Calculated properties

Crystal & Symmetry & Case & Functional & Remark & Result & expt. \\
\hline
Ca3SiO & Imma & - & PBEsol & - & volume per atom 20.3 Å³ per atom & Ca3SiO (Pnma): volume = 20.98 Å³/atom (diffraction) \\
Mo4Cr3WMn4Mg4 & P-43m & - & PBEsol & doubtful & volume per atom 14.0 Å³ per atom & - \\
cubic PbSiO$_{4}$ & F$\bar{4}$3m, No. 216 & - & HSE06 & - & calculated lowest direct band-gap energy E$_{dir}$ 3.044 eV & - \\
tetragonal vanadyl molybdate (VMoO$_{5}$) & P4/n, No. 85 & - & r2SCAN & - & formation energy per atom -2.35 eV atom⁻¹ & - \\
tetragonal intermetallic TiPd$_{2}$ & I4/mmm, No. 139 & +3% uniaxial strain along [100] & PBEsol+SOC & - & DOS near E$_{F}$ (about ±0.2 eV) 0.608 states/eV per atom; mean carrier speed at the Fermi energy 3.511 10⁵ m/s & - \\
rhombohedral MnAlSbS & R3m, No. 160 & - & PET-OMat-S (machine-learned potential) & not the ground state & volume per atom 25.8 Å³ per atom & - \\
cubic tetramanganese nitride (Mn$_{4}$N) & Pm$\bar{3}$m, No. 221 & -1.5% biaxial strain in the (110) plane & r2SCAN & doubtful & volume per atom 12.4 Å³ per atom & unstrained Mn4N (Pm-3m): volume = 11.57 Å³/atom (diffraction) \\
monoclinic magnesium iron tantalum nitride (Mg$_{2}$FeTaN$_{4}$) & P2/m, No. 10 & - & SevenNet-0 (machine-learned potential) & not the ground state & Hill-averaged shear modulus G$_{H}$ 61.10 GPa; Young's modulus (Voigt–Reuss–Hill average) 162.6 GPa; maximum zone-centre vibrational frequency of the computational cell 597.9 cm^-1; Poisson's ratio (Hill) 0.331; isotropic aggregate V$_{P}$ 5.947 km s⁻¹; v$_{t}$ (polycrystal) 2.992 km s⁻¹ & - \\
Pt4Cu3Al & I4/mmm & - & vdW-DF2 & - & calculated E$_{gap}$ 0.00 eV & - \\
tetragonal intermetallic PdRu$_{8}$ & I4/mmm, No. 139 & - & GFN1-xTB (tight binding) & - & frequency of the lowest Γ-point optical mode (negative values denote imaginary frequencies) 48.33 cm^-1 & - \\
MoBO4 & I-4, no. 82 & - & HSE06 & - & net magnetization 0.17 μB/atom & - \\
orthorhombic intermetallic Mn$_{3}$Cu & Pmmn, No. 59 & - & mBEEF & doubtful & net magnetization 0.78 μB/atom & - \\